Compound & Space group & System & Method & Remark & Result & experiment \\
\hline
MgTe & Fm-3m & neutral Te vacancy, 54-atom cell & HSE06 & - & theoretical widest gap near the Fermi level 1.146 eV; theoretical gap between filled and empty levels 0.061 eV & undoped MgTe (phase not stated): band gap = 3.49 eV \\
Sr3BPO3 & P63/mmc & - & HSEsol & - & theoretical widest gap near the Fermi level 2.830 eV; theoretical gap between filled and empty levels 2.830 eV & - \\
orthorhombic Hf$_2$TiSnO$_8$ & Immm & - & HSE06 & - & theoretical widest gap near the Fermi level 3.607 eV; theoretical gap between filled and empty levels 3.607 eV & - \\
GeSi3 & Pm & - & r2SCAN & - & theoretical widest gap near the Fermi level 0.690 eV; theoretical gap between filled and empty levels 0.690 eV & - \\
rhombohedral Al$_2$O$_3$ & R-3 & - & SCAN & - & theoretical widest gap near the Fermi level 6.856 eV; theoretical gap between filled and empty levels 6.856 eV & Al2O3 (phase not stated): band gap = 8.7 eV \\
zinc-blende SiGe & F-43m & neutral Ge-on-Si antisite, 32-atom cell & HSE06 & - & theoretical widest gap near the Fermi level 1.111 eV; theoretical gap between filled and empty levels 1.111 eV & Si0.5Ge0.5 (alloy, amorphous): optical gap = 1.43 eV (film, hydrogenated a-Si,Ge:H, about 50 at.% Ge, magnetron sputtered, Tauc plot) \\
trigonal ordered In$_{0.25}$Ga$_{0.75}$Se & P3m1 & $\mathrm{V_{Se}}^{0}$ defect (site 2 of 4), 32-atom simulation cell & PBE+D3(BJ) & - & theoretical widest gap near the Fermi level 0.341 eV; theoretical gap between filled and empty levels 0.270 eV & - \\
trigonal ordered Zr$_{0.5}$Ti$_{0.5}$S$_{1.5}$Se$_{0.5}$ & P3m1 & - & HSE06 & - & theoretical widest gap near the Fermi level 0.667 eV; theoretical gap between filled and empty levels 0.667 eV & - \\
nitratine (NaNO$_3$) & R-3c & $\mathrm{Hg_{Na}}$ defect, 1/8 substitution & HSE06@PBE & - & theoretical widest gap near the Fermi level 2.650 eV; theoretical gap between filled and empty levels 0.963 eV; net spin moment of the cell 1 μB; largest spin moment on one atom 0.332 μB & - \\
cubic Cs$_2$SiF$_6$ & Fm-3m & $\mathrm{V_{Cs}}^{0}$ defect, 36-atom simulation cell & r2SCAN+rVV10 & - & theoretical widest gap near the Fermi level 8.256 eV; theoretical gap between filled and empty levels 0.000 eV & - \\
rhombohedral TiSiC$_2$ & R3m & (0001) biaxial strain ε$_∥$ = -1%, ordered-cell indexing & HSE06 & - & theoretical widest gap near the Fermi level 2.154 eV; theoretical gap between filled and empty levels 2.154 eV & - \\
cubic In$_6$PtGe$_2$O$_9$ & Fm-3m & - & PBE & - & theoretical widest gap near the Fermi level 1.327 eV; theoretical gap between filled and empty levels 1.327 eV & - \\
Cd2SeTe & R3m & Br substituting for Se, 1 in 7 & LAK & - & theoretical widest gap near the Fermi level 0.842 eV; theoretical gap between filled and empty levels 0.000 eV & - \\
willemite-II Si$_3$N$_4$ & - & $\mathrm{V_{N}}^{0}$ defect, 28-atom simulation cell & HSEsol & - & theoretical widest gap near the Fermi level 2.414 eV; theoretical gap between filled and empty levels 0.000 eV; net spin moment of the cell 1 μB; largest spin moment on one atom 0.096 μB & undoped Si3N4 (Fd-3m): band gap = 4.85 eV (powder, soft X-ray emission and absorption) \\
hexagonal ordered GaTe$_{0.5}$Se$_{0.5}$ & P6$_3$mc & $\mathrm{Ga_{i}}^{0}$ defect, 32-atom simulation cell & PBE+D3 & - & theoretical widest gap near the Fermi level 0.211 eV; theoretical gap between filled and empty levels 0.000 eV & GaTe0.5Se0.5 (alloy, monoclinic, C2/m): band gap = 1.8 eV (nanostructure, photoluminescence) \\
trigonal Ba$_3$SrNb$_2$O$_9$ & P-3m1 & - & PBE0 & - & theoretical widest gap near the Fermi level 5.131 eV; theoretical gap between filled and empty levels 5.131 eV & - \\
orthorhombic ordered Mg$_{0.375}$Zn$_{0.625}$O & Imm2 & $\mathrm{Cd_{Mg}}$ defect (site 2 of 3), 1/6 substitution & HSE06@PBE & - & theoretical widest gap near the Fermi level 2.927 eV; theoretical gap between filled and empty levels 2.927 eV & - \\
Zn5S3Se2 & I-4m2 & - & PBEsol & - & theoretical widest gap near the Fermi level 1.619 eV; theoretical gap between filled and empty levels 1.619 eV & - \\
trigonal ordered AlSe$_{0.75}$S$_{0.25}$ & P3m1 & $\mathrm{Cd_{Al}}$ defect (site 2 of 4), 1/16 substitution & PBE+D3(BJ) & doubtful: the moment doesn't fit the electron count, so bands are partly filled on this k-mesh & theoretical widest gap near the Fermi level 0.867 eV; theoretical gap between filled and empty levels 0.000 eV & - \\
cubic ordered Ba$_{0.5}$Sr$_{0.5}$Ti$_{0.5}$Zr$_{0.5}$O$_3$ & F-43m & - & PBE0 & - & theoretical widest gap near the Fermi level 4.636 eV; theoretical gap between filled and empty levels 4.636 eV & - \\
rhombohedral GaS & R-3m & $\mathrm{S_{i}}^{0}$ defect, biaxially strained by +2.4% in the (0001) plane, cell of 52 atoms & PBE+D3(BJ) & - & theoretical widest gap near the Fermi level 0.908 eV; theoretical gap between filled and empty levels 0.908 eV & GaS (3-layer polytype, R-3m): band gap = 2.55 eV (film, room-temperature photoluminescence) \\
trigonal ordered Sn$_{0.25}$Ge$_{0.375}$Si$_{0.375}$ & P3m1 & - & r2SCANh & - & theoretical widest gap near the Fermi level 0.230 eV; theoretical gap between filled and empty levels 0.230 eV & - \\
CdZnTe2 & P-4m2 & neutral Te vacancy, 32-atom cell & HSE06 & - & theoretical widest gap near the Fermi level 2.234 eV; theoretical gap between filled and empty levels 2.234 eV & - \\
SnSi5C6 & P3m1 & neutral Si-on-C antisite (site 5 of 6), 36-atom cell & HSE06@PBE & - & theoretical widest gap near the Fermi level 1.619 eV; theoretical gap between filled and empty levels 1.619 eV & - \\
monoclinic ordered In$_{0.5}$Ga$_{0.5}$P & Cm & - & PBE0@PBE & - & theoretical widest gap near the Fermi level 1.806 eV; theoretical gap between filled and empty levels 1.806 eV & In0.5Ga0.5P (alloy, F-43m): band gap = 1.9 eV (298 K, direct, disordered, lattice-matched to GaAs, spectroscopic ellipsometry) \\
trigonal ordered Hg$_{0.25}$Zn$_{0.75}$S$_{0.75}$Se$_{0.25}$ & P3m1 & $\mathrm{S_{Se}}^{0}$ defect, 32-atom simulation cell & HSE06@PBE & - & theoretical widest gap near the Fermi level 1.882 eV; theoretical gap between filled and empty levels 1.882 eV & - \\
monoclinic TiSi$_3$O$_8$ & C2/m & $\mathrm{V_{O}}^{0}$ defect (site 2 of 3), 36-atom simulation cell & LDA & - & theoretical widest gap near the Fermi level 0.824 eV; theoretical gap between filled and empty levels 0.617 eV & - \\
Mg2CdZnO4 & Pm & Bi substituting for Mg (site 2 of 2), 25% Bi & rSCAN & - & theoretical widest gap near the Fermi level 1.568 eV; theoretical gap between filled and empty levels 0.000 eV & - \\
hexagonal BaAlBO$_3$F$_2$ & P-62c & - & PBE0 & - & theoretical widest gap near the Fermi level 9.081 eV; theoretical gap between filled and empty levels 9.081 eV & optical gap = 7.52 eV (UV absorption edge) \\
matlockite-type SrFCl & - & $\mathrm{O_{F}}$ defect, dopant: O, 25% & vdW-DF-C09 & - & theoretical widest gap near the Fermi level 5.362 eV; theoretical gap between filled and empty levels 0.191 eV & - \\
orthorhombic BaCl$_2$ & Pnma & $\mathrm{V_{Cl}}^{0}$ defect (3-fold site), 24-atom simulation cell & r2SCAN & - & theoretical widest gap near the Fermi level 4.379 eV; theoretical gap between filled and empty levels 0.747 eV & - \\
rhombohedral GeSi$_2$N$_4$ & R3m & $\mathrm{O_{N}}$ defect (site 4 of 4), 1/16 substitution & PBEsol & - & theoretical widest gap near the Fermi level 1.782 eV; theoretical gap between filled and empty levels 0.000 eV & - \\